Computed values

In the lab, CoFe2O4 (Fd-3m) shows a formation enthalpy of -1089 kJ/mol (298 K, Kubaschewski's thermochemical tables). We ran r2SCAN+rVV10 on cubic spinel cobalt ferrite and found that its formation energy is -1.55 eV atom⁻¹.
When monoclinic VCrF$_5$ (C2/c) is calculated with r2SCAN+U+rVV10, the average volume per atom is 12.7 Å³ per atom.
When ScNi2CuAu2 (Cm) is calculated with r²SCAN, the magnetization M is 0.00 μ_B/atom.
We ran r²SCAN on AlTa$_2$Ti$_2$C$_3$ MAX phase and found that its formation energy is -0.80 eV atom⁻¹.
We ran r2SCAN+U on tetragonal MoAlLi$_2$O$_4$ (P4$_1$22) and found that its maximum atomic magnetic moment μ$_{max}$ is 1.66 μ_B, its magnetisation μ$_{0M}$ is 0.00 T and its energy by which FM order is favored over the best competing order is -232 meV per magnetic atom.
When LiSr2OsO6 (I4/m) is calculated with r²SCAN, the crystal density is 6.45 g/cc, the E$_{hull}$ (compound itself excluded from the hull) is -46 meV per atom, the crystal binding energy relative to isolated atoms is 5.27 eV atom⁻¹ and the total DOS at the Fermi energy is 0.37 per eV per atom.
When cubic Ca$_3$CTe (Pm-3m) is calculated with r2SCAN+rVV10, the formation energy is -0.71 eV atom⁻¹.
When monoclinic CdBaH$_4$ (P2$_1$/m) is calculated with GGA-PBEsol, the crystal density is 4.90 g/cc.